{"compound": "scheelite-type barium tungstate", "method": "AM05", "K_0 [GPa]": 57, "lab value": "bulk modulus = 57 GPa (scheelite, powder x-ray diffraction under pressure)"}
{"compound": "tetragonal Tl2CdSnSe4", "space_group": "I-42m", "method": "rVV10", "average volume per atom [Å^3/atom]": 29.3}
{"compound": "monoclinic bismuth manganite", "space_group": "C2/c", "method": "BEEF-vdW", "cell parameter a [Å]": 9.726, "unit-cell parameter b [Å]": 5.632, "unit-cell parameter c [Å]": 9.808, "∠(a, c) [deg]": 108.54, "lab value": "a = 9.569, b = 5.602, c = 9.879 Å (single crystal, 4.8 K, single-crystal X-ray diffraction, on the paper's own axes)"}
{"compound": "beta-yttrium fluoride", "method": "RPBE", "cell parameter a [Å]": 6.180, "unit-cell parameter b [Å]": 7.061, "unit-cell parameter c [Å]": 5.061, "lab value": "a = 6.367, b = 6.858, c = 4.393 Å (orthorhombic beta-YF3 type, 293 K, Pnma setting, X-ray diffraction, on the paper's own axes)"}
{"compound": "monoclinic RbBiGeS4", "space_group": "P21/c", "method": "AM05", "cell parameter a [Å]": 6.616, "unit-cell parameter b [Å]": 6.835, "unit-cell parameter c [Å]": 18.143, "∠(a, c) [deg]": 107.43}
{"compound": "cubic trivanadium silicide", "method": "revPBE", "cell parameter a [Å]": 4.725, "lab value": "a = 4.721 Å (A15 (beta-W type), X-ray diffraction)"}
{"compound": "orthorhombic cesium tetrachlorocuprate (Cs2CuCl4)", "space_group": "Pnma", "method": "hybrid DFT (HSE06)", "average volume per atom [Å^3/atom]": 34.7, "lab value": "volume = 32.86 Å³/atom (diffraction)"}
{"compound": "TmFeO3", "space_group": "Pnma", "method": "revPBE+D3", "average volume per atom [Å^3/atom]": 11.0, "lab value": "volume = 11.10 Å³/atom (diffraction)"}
{"compound": "defect stannite HgIn2Te4", "method": "vdW-DF-cx", "E_form [eV per atom]": -0.22}
{"compound": "hexagonal NbCo3", "space_group": "P63mc", "method": "DFT (r2SCAN)", "cell parameter a [Å]": 4.724, "unit-cell parameter c [Å]": 15.598}
{"compound": "trigonal CsTa3O6(SeO3)2", "space_group": "P-3m1", "method": "rev-vdW-DF2", "theoretical band-gap energy [eV]": 2.61}
{"compound": "β-cadmium diphosphide", "system": "on the r2SCAN structure", "method": "r2SCAN with independent particles and G0W0's gap, where absorption reaches 1 per μm", "remark": "by direct transitions alone, 0.32 eV above the indirect gap", "theoretical E_g (optical) [eV]": 2.53, "lab value": "band gap = 2.02 eV (single crystal, 293 K)"}
{"compound": "inverse spinel copper ferrite", "space_group": "Imma", "method": "B3LYP", "theoretical band-gap energy [eV]": 2.49}
{"compound": "orthorhombic beryllium aluminate (BeAl2O4)", "space_group": "Pnma", "method": "hybrid DFT (HSE06)", "average volume per atom [Å^3/atom]": 8.1, "lab value": "volume = 8.12 Å³/atom (298 K, diffraction)"}
{"compound": "buetschliite (K2Ca(CO3)2)", "method": "AM05", "elastic stiffness c33 [GPa]": 43.0, "elastic stiffness c44 [GPa]": 12.9, "elastic stiffness c66 [GPa]": 38.3}
{"compound": "orthorhombic magnesium ferrite (MgFe2O4)", "space_group": "Imma", "method": "B3LYP", "remark": "in the model cell's axes, which needn't be the real crystal's", "elastic stiffness c11 [GPa]": 302, "elastic stiffness c12 [GPa]": 95.3, "elastic stiffness c13 [GPa]": 129, "elastic stiffness c33 [GPa]": 264, "elastic stiffness c44 [GPa]": 102, "elastic stiffness c66 [GPa]": 64.5}
{"compound": "CsCl-type cesium auride", "method": "DFT (PBEsol)", "average volume per atom [Å^3/atom]": 36.1, "lab value": "volume = 38.60 Å³/atom (293 K, diffraction)"}
{"compound": "alpha-FeP4", "space_group": "P21/c", "method": "BEEF-vdW", "E_form [eV per atom]": -0.33}
{"compound": "BiCu3O2(SeO3)2Cl", "space_group": "Pmmn", "method": "DFT (LDA)", "average volume per atom [Å^3/atom]": 14.0, "lab value": "volume = 14.73 Å³/atom (diffraction)"}
{"compound": "post-perovskite CaPtO3", "method": "rVV10", "K_0 [GPa]": 152}
{"compound": "rock-salt ytterbium monosulfide", "space_group": "Fm-3m", "method": "RPBE", "remark": "the same as its TO mode, since it is a metal in this method", "ω_LO(q → 0) [cm⁻¹]": 195, "lab value": "zone-centre LO phonon = 272 cm⁻¹ (IR)"}
{"compound": "hcp Hf", "space_group": "P63/mmc", "method": "OFR2", "cell parameter a [Å]": 3.172, "unit-cell parameter c [Å]": 5.012, "lab value": "a = 3.195, c = 5.051 Å (α, hcp)"}
{"compound": "monoclinic Rb4Ge(P2S6)2", "space_group": "C2/c", "method": "DFT (LDA)", "average volume per atom [Å^3/atom]": 24.7, "lab value": "volume = 27.35 Å³/atom (293 K, diffraction)"}
{"compound": "rock-salt RbF", "space_group": "Fm-3m", "method": "revPBE", "cell parameter a [Å]": 5.891, "lab value": "a = 5.64 Å (298 K)"}